Simulation summary

Nb3V2Ni13 [Cmmm]
functional: DFT (PBE)
average volume per atom: 12.2 Å^3/atom

Sb4Ga3As7 [No. 160]
functional: DFT (PBE)
average volume per atom: 30.2 Å^3/atom

Ni4GeSi3 [No. 6]
functional: PET-OMat-S (machine-learned potential)
average volume per atom: 12.5 Å^3/atom

TiS2 [P-3m1], +1% biaxial strain in the (0001) plane
functional: PBE+D3(BJ)
average volume per atom: 18.2 Å^3/atom
expt.: unstrained TiS2 (P-3m1): volume = 18.96 Å³/atom (diffraction)